PBEsol+DMFT run on Ir7Pd2 (space group P-62m) finished: largest screened d-shell local moment in the paramagnetic phase = 0.054 μ_B, max. instantaneous d moment = 0.837 μ_B, quasiparticle mass enhancement = 1.019
HSE06 run on LaAgSeSO₈ (space group P3m1), ε_biax = -1.2% in the (0001) plane finished: a = 5.310 angstrom, cell parameter along the c axis = 7.764 angstrom, density = 4.254 g/cm3, mean nearest-neighbor separation = 1.709 angstrom, minimum distance from S to its nearest neighbors = 1.466 angstrom, longest S–X distance (X = first-shell neighbor) = 1.479 angstrom
HSE06 run on CoOF (space group P41212) (remark: not the ground state) finished: largest on-site spin moment = 1.821 μ_B
LDA run on HfNb₂P (space group Cmcm), under 20 GPa finished: N(E) within ~0.2 eV of EF = 0.484 states/eV per atom
PBEsol run on TiMoTaC3 (space group C2) finished: theoretical band-gap energy = 0.0 eV
LDA run on Cs₄RbCuSb₂ (space group R3̄m), under uniaxial strain of +1% in the [11̄00] direction (remark: doubtful: the gap is so narrow that the bands may be inverted) finished: hole effective mass (harmonic mean over directions) = 0.844 mₑ
r2SCAN run on V₂Si₂O₇ (space group Fd3̄m) finished: lowest Γ-point phonon frequency excluding acoustic modes (imaginary reported as negative) = -25.27 cm⁻¹
rev-vdW-DF2 run on GeCPb₆ (space group Cmm2) (remark: doubtful) finished: N(E) within ~0.2 eV of EF = 0.347 states/eV per atom
SCAN run on AlB2-type MgB₂ finished: N(E) within ~0.2 eV of EF = 0.220 states/eV per atom, ⟨vF⟩ = 8.630 10⁵ m/s
SevenNet-0 (machine-learned potential) run on NaAu₃GeTe₄ (space group P4̄3m) finished: E_form = -0.2 eV per atom
MACE-MPA-0 (machine-learned potential) run on MnIr₃Al₂ (space group P4/mmm) (remark: not the ground state) finished: incompressibility = 257 GPa
LDA run on VPt₃S₃Se₅ (space group P3m1) finished: net magnetic moment μ = 0.1 μB/atom
r2SCAN+D3(BJ) run on HBr (space group Fm3̄m) finished: average volume per atom = 14 A^3/atom; vs lab value: HBr (Cmc21): volume 23.36 Å³/atom (diffraction)
HSE06 run on Sr₂Fe₂BiAsN (space group Cm) finished: net magnetic moment μ = 0.0 μB/atom
HSE06 run on Pb₂CdS₂Se (space group Imm2) finished: longest S–X distance (X = first-shell neighbor) = 3.086 angstrom
EV93 run on MnPd₆In (space group Cmcm) finished: theoretical band-gap energy = 0.0 eV
HSE06+D3 run on C₇H₅P (space group Pc), under 0.5 GPa finished: theoretical band-gap energy = 3.6 eV
HSE06 run on AlB2-type CrB₂, under biaxial strain of +3% in the (0001) plane, other dimensions fixed finished: net magnetic moment μ = 0.7 μB/atom
DD-r2SCANH run on RbTlF₂ (space group Amm2) finished: theoretical minimum direct energy gap = 5.976 eV
HSE06 run on Co₃Ni₂AgIn₂ (space group R3m), using the Pd₃Ni₂AgIn₂ cell parameters finished: theoretical band-gap energy = 0.0 eV
EAM (force field) run on Au, ε_biax = +0.75% in the (111) plane finished: average volume per atom = 17 A^3/atom; vs lab value: unstrained Au (Fm-3m): volume 16.96 Å³/atom (diffraction)
PET-OMat-S (machine-learned potential) run on FeCoRuGe (space group P3m1), P3m1 atomic arrangement with 33% mixed pairs finished: E_form = -0.1 eV per atom
r2SCAN run on PtPd2Tl (space group P4/mmm) finished: N(E) within ~0.2 eV of EF = 0.812 states/eV per atom, ⟨vF⟩ = 3.590 10⁵ m/s
r2SCAN+D3(BJ) run on Sb2Sc2Se3Te3 (space group R3m) finished: average volume per atom = 28 A^3/atom
PBEsol run on Pt₅RuZn₄ (space group P4/mmm) finished: N(E) within ~0.2 eV of EF = 0.540 states/eV per atom
r2SCAN run on PbHfSiO₅ (space group C2/c), ε_biax = +1.5% in the (100) plane finished: average volume per atom = 14 A^3/atom
DD-RSH-CAM run on B₂PAs (space group I4̄2d), uniaxial strain ∥ [001]: +1.6%, transverse dimensions constant finished: theoretical band-gap energy = 1.8 eV
PBEsol run on CsKNaYCl₆ (space group F4̄3m) finished: E_form = -2.2 eV per atom
PBEsol run on Ca₂Sn₄BiSb₃ (space group Pm), under 8 GPa finished: theoretical band-gap energy = 0.0 eV
r2SCAN run on Ba₂In₅Al₃ (space group P4̄m2) finished: average volume per atom = 28 A^3/atom
DSH+SOC run on SiSSe (space group Ima2) finished: theoretical minimum direct energy gap = 4.363 eV
r2SCAN+rVV10 run on Sn₂CdO₂I₂ (space group C2/m) finished: E_form = -1.2 eV per atom